Calculated properties

BaCuSe₂ (P4/nmm, no. 129) / DFT-HSE06 / computed band gap: 0.00 eV
β-ZnP₂ / DD-RSH-CAM with spin-orbit coupling / computed band gap: 1.46 eV [experiment: band gap = 1.6 eV (a direct gap, at an unstated temperature, from exciton absorption spectra)]
Zr₃IrC (Cmcm, no. 63) / DFT-r2SCAN / computed band gap: 0.00 eV
Sr₅Cu₂F₁₂ (I4/mmm, no. 139) / DFT-HSE06 / computed band gap: 3.58 eV
NaCrSe₂ (R3̄m, no. 166) / DFT-HSE06 / computed band gap: 1.42 eV
RbNbO₃ (P6₃/mmc, no. 194) / DFT-r2SCAN / computed band gap: 2.12 eV
ordered Rb₀.₅Na₀.₅BF₄ (R32, no. 155) / DFT-HSE06 / computed band gap: 9.96 eV
Sr₄Fe₂Te₄I₅ (I4/m, no. 87) / r²SCAN+rVV10 / computed band gap: 0.65 eV
Nd₃CNCl₂ (R3m, no. 160) / r²SCAN+rVV10 (remark: 4f levels left out) / computed band gap: 0.39 eV
Sn₂P₂S₆ (R3̄, no. 148) / DFT-HSE06 / computed band gap: 2.09 eV
LiBO₂ (Pna2₁, no. 33) / DD-r²SCANH / computed band gap: 12.32 eV [experiment: LiBO2 (P21/c): optical gap = 7.56 eV (vacuum-UV transmission cutoff)]
Ca₃Y₄Te₉ (R3̄m, no. 166) / DFT-HSE06 / computed band gap: 1.72 eV
K₂RuTaO₆ (Fm3̄m, no. 225) / DFT-HSE06 / computed band gap: 1.02 eV
Ca₂YCuS₄ (C2/m, no. 12) / DFT-HSE06 / computed band gap: 1.83 eV
Mn₂CrRuO₆ (R3, no. 146) / r²SCAN+U / computed band gap: 0.18 eV
Ca₂Ni₃ (P3̄m1, no. 164) / DFT-r2SCAN / computed band gap: 0.00 eV
ThNi2H4 (P6/mmm) / DFT-r2SCAN / computed band gap: 0.00 eV
KBi₂CuS₄ (Cmc2₁, no. 36) / DFT-HSE06 / computed band gap: 1.42 eV
BaAuF (P4/nmm, no. 129) / r²SCAN+rVV10 / computed band gap: 1.62 eV
SrSn₂As₂ (P3̄m1, no. 164) / DFT-HSE06 / computed band gap: 0.11 eV
YCuAs (Pnma) / DFT-r2SCAN / computed band gap: 0.00 eV
LiMn(O₂)(PO₄) (P4₂/m, no. 84) / DFT-HSE06 / computed band gap: 2.38 eV
YCdPb (P6₃mc, no. 186) / DFT-r2SCAN / computed band gap: 0.00 eV
Sr2ZnMoO6 (I4/m) / DFT-PBE / computed band gap: 2.28 eV [experiment: band gap = 2.7 eV (powder, diffuse reflectance)]